Simulation summary

[DFT-PBEsol] Al2PSb (space group Cm): V/N = 25 Å3/atom
[SCAN] rocksalt hafnium nitride (space group Fm-3m): V/N = 11 Å3/atom; vs lab value: volume 11.53 Å³/atom (diffraction)
[DFT (LDA)] Tl2TiF6 (space group P-3m1): V/N = 15 Å3/atom
[DFT (r2SCAN)] C3HfTa2 (space group Immm): V/N = 12 Å3/atom